Calculated properties

Task: estimate the PET-MAD-S 1.6 (machine-learned potential) result for cubic copper(II) sulfide [F-43m, no. 216] (remark: without LO-TO splitting).
Answer: top optical phonon 287 cm-1
When CuS (P63/mmc) is measured, the highest zone-centre phonon is 475 cm⁻¹ (film, Raman spectroscopy).